Simulation summary

CInNSi [#156]
functional: PBEsol
lowest q = 0 optical phonon frequency ν_opt (minus sign if imaginary): 155.0 cm⁻¹
average ε∞: 7.310
αV/3 (300 K): 3.378 ppm/°C
linear thermal expansion coefficient perpendicular to the c axis at 300 K: 3.723 ppm/°C
linear thermal expansion coefficient parallel to the c axis at 300 K: 2.690 ppm/°C
Grüneisen constant γ at 300 K: 0.782

AlAsGa3N3 [#156], shear strain of +2.4% between the [1-100] and [11-20] directions
functional: HSE06
calculated band gap Eg: 0.00 eV

BrH4IK6 [#12]
functional: r2SCAN
formation energy from the elements: -0.80 eV per atom

Zn3ScS4 [Cmmm]
functional: r2SCAN
calculated density: 4.499 g/cm3
average nearest-neighbor distance: 2.557 Å
cell length a: 7.349 Å
b-axis length: 10.31 Å
cell parameter along the c axis: 3.597 Å
mean distance d_avg of the 6 nearest atoms from the Zn site: 2.564 Å

ordered Cs0.5K0.5Br0.5I0.5 [#160]
functional: PBEsol
hole eff. mass (directional harmonic avg.): 1.443 m_0
VRH shear modulus G: 5.80 GPa
Young's modulus (Voigt–Reuss–Hill average): 15.01 GPa
elastic modulus C11: 18.84 GPa
elastic modulus C12: 6.90 GPa

cobalt zinc silicide CoZnSi [#11]
functional: r2SCAN-L
electronic density of states near the Fermi level (within about 0.2 eV): 0.451 states/eV per atom

Ba2MgO6Se [#225]
functional: PBEsol
remark: doubtful
hole eff. mass (directional harmonic avg.): 1.322 m_0

GaIO6Si [#149]
functional: r2SCAN+rVV10
average electron effective mass: 0.51 m_0

CaPdGa2Pb [I4mm]
functional: PBEsol
remark: without LO-TO splitting
highest Γ-point phonon frequency: 191 cm⁻¹

Pb3Ge3Si2 [Pmm2]
functional: r2SCAN
calculated band gap Eg: 0.00 eV

CrMn2Ga intermetallic [#225], (001) plane strained biaxially by +1.2%
functional: r2SCAN
remark: doubtful: the run may have ended in a false, metastable or unconverged electronic or spin state
net spin moment: 2.87 μ_B/atom

C4HfSiZr2 [#156], (11-20) plane strained biaxially by +0.75%
functional: DD-r2SCANH
calculated band gap Eg: 1.32 eV

thallium gold iodide TlAuI2 [#12]
functional: B1WC
lowest q = 0 optical phonon frequency ν_opt (minus sign if imaginary): 28.06 cm⁻¹

FMgO2Sb [#11]
functional: rVV10
mean distance d_avg of the 4 nearest atoms from the Mg site: 2.033 Å

Ag2Cl6GePb [#146]
functional: MACE-MPA-0 (machine-learned potential)
VRH shear modulus G: 4.38 GPa
Young's modulus (Voigt–Reuss–Hill average): 11.84 GPa
elastic modulus C11: 23.93 GPa
elastic modulus C12: 15.36 GPa
elastic modulus C13: 8.64 GPa
elastic modulus C33: 14.44 GPa

Cu9SnRh2 intermetallic [#71]
functional: SG4
calculated band gap Eg: 0.00 eV

FeCuN [P4/nmm], at 8 GPa
functional: PBEsol
net spin moment: 0.63 μ_B/atom

TiPtAu2 intermetallic [#63]
functional: LDA
remark: doubtful: it includes the strain energy of another functional's geometry
formation energy from the elements: -0.45 eV per atom

InGaS2 [Cm], on the lattice of InGaSe2
functional: HSE06+D3(BJ)
calculated direct gap Eg,dir: 2.242 eV

CsHF [C2/m], at 1.5 GPa
functional: DD-RSH-CAM
calculated band gap Eg: 10.75 eV

Heusler Pd2ScSn, +2% uniaxial deformation along [001]
functional: PBEsol
basal-plane ρλ: 14.29 10⁻¹⁶ Ω m²
c-axis resistivity scaling figure of merit (ρ0λ): 13.69 10⁻¹⁶ Ω m²
ΔE vs. the undeformed cell: 0.771 meV/atom
uniaxial stress (tension positive): 0.712 GPa

WZ AsIn, (0001) plane strained biaxially by -1.5%
functional: GFN1-xTB (tight binding)
average volume per atom: 27.6 Å3/atom
experiment: unstrained AsIn (F-43m): volume 27.79 Å³/atom (diffraction)

B3In2P5 [#44]
functional: r2SCAN
formation energy from the elements: -0.13 eV per atom

Cd3Zn2S3Se2 [R3m]
functional: PBEsol+U
average volume per atom: 23.5 Å3/atom